Yb2Si2O7 (C2/m): calculated and measured properties

Bulk modulus. Calculations give 156 GPa with DFT-r2SCAN. In the lab it is 141 GPa.

Shear modulus. Calculations give 67 GPa with DFT-r2SCAN. Measurements give 62 GPa.

Young's modulus. Calculations give 175 GPa with DFT-r2SCAN. Experiment gives 195 GPa (beta (type C), ceramic, 300 K, nanoindentation), 168 GPa (β) and 162 GPa.